Simulation summary

Cd2TeSe (P-4m2)
functional: GGA-PBEsol
energy of mixing from CdTe and CdSe in the F-43m structure: 13.65 meV/atom

monoclinic NaOH (P21/m), F substituting for O, under +0.75% of biaxial strain in the (010) plane, 25% F
functional: GGA-PBEsol
net spin moment of the cell: 1 μB
largest spin moment on one atom: 0.248 μB

strontiofluorite (strontium fluoride), (111) facet, 10.0 Å film
functional: PBE+D4
electron affinity: 1.3 eV

Ta2NbSi6 (001) (C222), 6.6 Å film
functional: RPBE
remark: doubtful: it includes the strain energy of another functional's geometry
surface energy: 2.3 J/m²

PtNiSi (110) (F-43m), 7.8 Å film
functional: DFT-LDA
remark: doubtful: it includes the strain energy of another functional's geometry
surface energy: 2.1 J/m²

PdPtGe (Pm)
functional: PET-OMat-S (machine-learned potential)
volume: 16 Å³ per atom

Zr3TiPt4Si4 (Pm), Pd-on-Pt substitution (Pd_Pt) (site 4 of 4), 1 in 8
functional: SevenNet-0 (machine-learned potential)
substitution energy: 0.4 eV

Ga3AlN4 (Amm2), neutral vacant N site (Va_N) (next to 4 Ga), 32-atom cell
functional: GGA-PBEsol
remark: doubtful
net spin moment of the cell: 0.160 μB
largest spin moment on one atom: 0.013 μB

AgSrN (P4_2/mmc), C-on-N substitution (C_N), 1 in 8
functional: HSE06 hybrid DFT
calculated gap between filled and empty levels: 0.000 eV

Al3InN4 (C2/m)
functional: GGA-PBE
density: 5.414 g/cm³
mean distance to the nearest neighbour: 2.048 Å
lattice constant a: 9.959 Å
lattice constant b: 2.988 Å
lattice constant c: 5.267 Å
β of the conventional cell: 99.77 °

Ga5AlN6 (P31m), C-on-N substitution (C_N) (site 3 of 3), 16.7% C
functional: r2SCAN meta-GGA
lattice constant a: 5.522 Å
lattice constant c: 5.228 Å
mean distance from the doped site to its 4 nearest neighbours: 1.964 Å
change in volume per atom: 2.216 %

MgSc (R-3m)
functional: GGA-PBE
density of states within about 0.4 eV of the Fermi level: 1.070 states/eV per atom

SnPtS4 (C2/m), sheet, 1 layer
functional: DFT-LDA
remark: doubtful: it includes the strain energy of another functional's geometry
energy of formation: -0.5 eV per atom

In2Ga2SSe3 (P3m1), Ge-on-Ga substitution (Ge_Ga) (next to 1 In and 3 Se), under +1% of biaxial strain in the (0001) plane (on the ordered crystal's own axes), 1 in 8
functional: PET-OMat-S+D3(BJ) (machine-learned potential)
substitution energy: 1.1 eV

Ga2AlPAs2 (Imm2), neutral P antisite on the Ga site (P_Ga), 30-atom cell, from the pure elements
functional: r2SCAN meta-GGA
remark: doubtful: it includes the strain energy of another functional's geometry
defect formation energy: 2.9 eV

Ta3Ge5Si (C2), Hf-on-Ta substitution (Hf_Ta) (next to 7 Ge and 3 Si), 1 in 9
functional: rVV10
density of states within about 0.4 eV of the Fermi level: 0.304 states/eV per atom

ZrSiC2 (P6_3mc)
functional: GGA-PBEsol
energy of formation: 0.0 eV per atom

LiFeP (100) (P4/nmm), 9.1 Å film
functional: DFT-LDA
remark: doubtful
work function: 4.5 eV

PAsO4 (Pnma)
functional: PBE+D3(BJ)
calculated widest gap near the Fermi level: 4.673 eV
calculated gap between filled and empty levels: 4.673 eV

Fe3Co2Ni (100) (Cmmm), 7.8 Å film
functional: GGA-PBE
density of states within about 0.2 eV of the Fermi level: 0.948 states/eV per atom
spin polarisation near the Fermi level: -67.98 %
largest spin moment on one atom: 2.962 μB

boron nitride (BN), slab cut parallel to the (110) plane, about 9 Å thick, with Al for the outermost B
functional: HSE06@PBE
calculated band gap: 1.4 eV

InGaScAlO6 (Cm)
functional: SevenNet-0 (machine-learned potential)
volume: 12 Å³ per atom

ZrTiW2N2 (010) (Amm2), 7.0 Å film
functional: GGA-PBE
remark: doubtful: the cell's symmetry or starting geometry may have kept it from a lower structure
surface energy: 2.4 J/m²

iron sulfarsenide (FeAsS) (P2_1/c)
functional: GGA-PBEsol
lattice constant a: 5.672 Å
lattice constant b: 5.605 Å
lattice constant c: 5.696 Å
density: 6.449 g/cm³
mean distance to the nearest neighbour: 2.231 Å
β of the conventional cell: 112.1 °
lab value: a = 5.761, b = 5.684, c = 5.767 Å (single crystal, 298 K, single-crystal X-ray diffraction, on the paper's own axes), density = 6 g/cm³ (arsenopyrite, specific gravity)